Within rVV10, C6HCl2N3O6 (C2) is found to have a bulk modulus K of 16 GPa.
Na2TiN2 (P-3m1) was studied in r2SCAN, where its bulk modulus K equals 45 GPa.
Cu2Ni (Cmcm) was studied in r2SCAN, where its bulk modulus K equals 185 GPa.
Within MACE-MPA-0 (machine-learned potential), Ba3 Ge2 Pb2 Zn2 (Cm) is found to have a bulk modulus K of 33 GPa.
Within PET-MAD-S 1.6 (machine-learned potential), Au1 Zn5 (P-62m) is found to have a bulk modulus K of 91 GPa.
Within PET-OMAD-S (machine-learned potential), K4BeAsP (R3m) is found to have a bulk modulus K of 17 GPa.
Within PBEsol, Ni3 W4 (P6/mmm) is found to have a bulk modulus K of 299 GPa.
Al1 W5 (C2/m) was studied in PBEsol, where its bulk modulus K equals 273 GPa.
Cl6 Na3 Sc1 (R3) was studied in PET-OMat-S (machine-learned potential), where its bulk modulus K equals 22 GPa.
Sc2CoIn8 (P4/mmm) was studied in MACE-MPA-0 (machine-learned potential), where its bulk modulus K equals 65 GPa.
Ga1 Pd1 Pt1 Zn1 (P4mm) (in the PtPdAgGa lattice) was studied in PBEsol, where its bulk modulus K equals 132 GPa.
Within r2SCAN, Hg3CdS2Se2 (Cmm2) is found to have a bulk modulus K of 54 GPa.
Within r2SCAN+rVV10, Te5 V1 (Cmcm) is found to have a bulk modulus K of 25 GPa.
Within PET-OMat-S (machine-learned potential), Ga1 Mg1 Pd1 (I4mm) is found to have a bulk modulus K of 84 GPa.
F6 Mo1 Na1 Rb1 (P312) was studied in SevenNet-0 (machine-learned potential), where its bulk modulus K equals 19 GPa.
O4 Sr3 Zn1 (Pm-3m) was studied in PBEsol, where its bulk modulus K equals 101 GPa.
B2 O4 Sr1 (Cccm) was studied in PBEsol, where its bulk modulus K equals 102 GPa.
C26H8I2F14N2O4 (P-1) was studied in r2SCAN+D3(BJ), where its bulk modulus K equals 11 GPa.
Within PBEsol, Co2 La6 Ni1 (P-31m) is found to have a bulk modulus K of 23 GPa.
Co1 In8 La2 (P4/mmm) was studied in r2SCAN, where its bulk modulus K equals 63 GPa.
Within PBEsol, Lu1 N3 W1 (R3c) is found to have a bulk modulus K of 195 GPa.
Al4CN2O (I-42m) was studied in SevenNet-l3i5 (machine-learned potential), where its bulk modulus K equals 171 GPa.
As2 Ba3 Bi1 Na3 (P-62m) was studied in PBEsol, where its bulk modulus K equals 31 GPa.
Within PET-OMat-S (machine-learned potential), Cr1 Nb1 Zn4 (F-43m) is found to have a bulk modulus K of 101 GPa.
Within PBEsol, Mg3Y3CuSi2 (P-62m) is found to have a bulk modulus K of 75 GPa.
Al1 Ta1 Ti2 (P4/mmm) was studied in PBEsol, where its bulk modulus K equals 134 GPa.
Cd1 Cl1 I1 (C2/m) was studied in r2SCAN+D3(BJ), where its bulk modulus K equals 20 GPa.
P1 S2 (P-3m1) was studied in rev-vdW-DF2, where its bulk modulus K equals 46 GPa.
Al5 Rh1 Ta1 (P4/mmm) (in the ZrRhAl5 lattice) was studied in PET-OMAD-S (machine-learned potential), where its bulk modulus K equals 107 GPa.
As measured, NbS2 (3-layer polytype, R3m) has a bulk modulus of 57 GPa (powder X-ray diffraction in a diamond anvil cell to 14 GPa). Within GFN1-xTB (tight binding), 1T-NbS2 is found to have a bulk modulus K of 80 GPa.
Within r2SCAN+D3(BJ), La2SiBr2 (P-3m1) is found to have a bulk modulus K of 26 GPa.
Within PET-OMat-S (machine-learned potential), Cr5 Ni1 Se8 (P2/m) is found to have a bulk modulus K of 59 GPa.